Simulation summary

We ran LAK on PbGe in P63mc (+1.5% biaxial strain in the (11-20) plane, other dimensions held) and found that its density of electronic states g(E) within roughly 0.2 eV on either side of the Fermi level is 0.139 states/eV per atom, its E_strained − E_unstrained is 3.987 meV/atom and its average in-plane stress (tensile positive) is 1.202 GPa.
We ran DFT-LDA on Fe2PI in P3m1 (on the lattice of Mn2PI) and found that its magnetic moment per atom is 1.44 μB per atom.
We ran DFT (PBE) on InSe in I4/mcm (remark: without LO-TO splitting) and found that its highest phonon wavenumber at q = 0 (without LO–TO splitting) is 220 1/cm. Experimentally, InSe (gamma (layered), R3m) has a highest zone-centre phonon of 227 cm⁻¹ (Raman).
We ran DFT (PBEsol) on 6H-ZnS in P63mc (-0.8% biaxial strain in the (0001) plane) and found that its mean atomic volume is 19.0 Å³ per atom. Experimentally, unstrained ZnS (10-layer polytype, P63mc) has a volume of 19.76 Å³/atom (diffraction).
We ran GLLB-SC on a sheet of BiScSTe2 and found that its computed minimum direct energy gap is 1.551 eV.
When BaZrAl8 in C2/m is calculated with DFT (PBEsol), the mean atomic volume is 20.4 Å³ per atom.
When WMoTe4 in Pmn21 (-0.5% biaxial strain in the (001) plane) is calculated with PBE+D3(BJ), the unit cell dimension a is 3.467 Å, the cell length b is 6.264 Å, the unit-cell parameter c is 13.48 Å, the density is 8.966 g/cm3, the mean distance to the closest neighbouring atom is 2.737 Å and the smallest first-neighbour distance of molybdenum is 2.711 Å.
When Na3BrI2 in P-3m1 is calculated with MACE-MPA-0 (machine-learned potential), the ΔE_f is -1.49 eV atom⁻¹.
We ran HSE06@PBE on MgI2 in R-3m (-0.8% biaxial strain in the (0001) plane) and found that its computed bandgap is 4.13 eV.
When MgZnO2 in R3m (at 6 GPa) is calculated with HSE06@PBE, the computed minimum direct energy gap is 3.494 eV. When MgZnO2 (alloy, P63mc) is measured, the band gap is 4.5 eV (film).
We ran r2SCAN meta-GGA on ZrTaSi2 in Pmmm and found that its ΔE_f is -0.34 eV atom⁻¹.
We ran GW (G0W0@PBE) on ordered Sn0.5Ge0.5O2 in Cmmm (+2% biaxial strain in the (001) plane) and found that its computed bandgap is 2.37 eV.
When In4PAs2Sb in Amm2 is calculated with r²SCAN+D3(BJ)-ATM, the computed bandgap is 0.00 eV.
When Ag5CuSn2 in Pmm2 (+1.2% uniaxial strain along [100]) is calculated with DFT (PBE), the density of electronic states g(E) within roughly 0.2 eV on either side of the Fermi level is 0.280 states/eV per atom, the E_strained − E_unstrained is 0.492 meV/atom and the uniaxial stress (tension positive) is 0.796 GPa.
When HfZrSiGe in Pm (-1% biaxial strain in the (001) plane) is calculated with DFT (PBEsol), the computed bandgap is 0.00 eV.
We ran r2SCAN meta-GGA on In4P2AsSb in Amm2 and found that its bulk modulus K is 57 GPa.